First-principles data

- Ga2PAs (space group Pm, no. 6), (010)-plane biaxial strain: +2.4%: HSE06@PBE calculated band gap E_g 1.55 eV; vs lab value: unstrained GaP0.5As0.5 (alloy, F-43m): band gap = 2.05 eV
- ZrWN2 (space group Imm2, no. 44): AM05 calculated band gap E_g 0.00 eV
- HfZrSiGeO8 (space group I-4m2): HSE06@PBE calculated band gap E_g 6.89 eV
- Sr2NiTeO6 (space group I4/m, no. 87), -0.5% [001] uniaxial strain: GGA-PBE (remark: not the ground state) calculated band gap E_g 0.42 eV; vs lab value: Sr2NiTeO6 (C2/m): optical gap = 3.97 eV (at room temperature, by diffuse reflectance, on a powder)
- Ag3VO4 (space group P-1), +2% biaxial strain in the (001) plane: HSE calculated band gap E_g 2.10 eV
- ZrSe2, two-dimensional crystal, fixed SnSe2 cell: HSE calculated band gap E_g 1.43 eV
- LiCa2LaTi4O12 (space group I4/mmm, no. 139), fixed LiSr2LaTi4O12 cell: AM05 calculated band gap E_g 1.92 eV
- chalcopyrite AgInS2: HSE calculated band gap E_g 0.97 eV; vs lab value: band gap = 1.9 eV (chalcopyrite)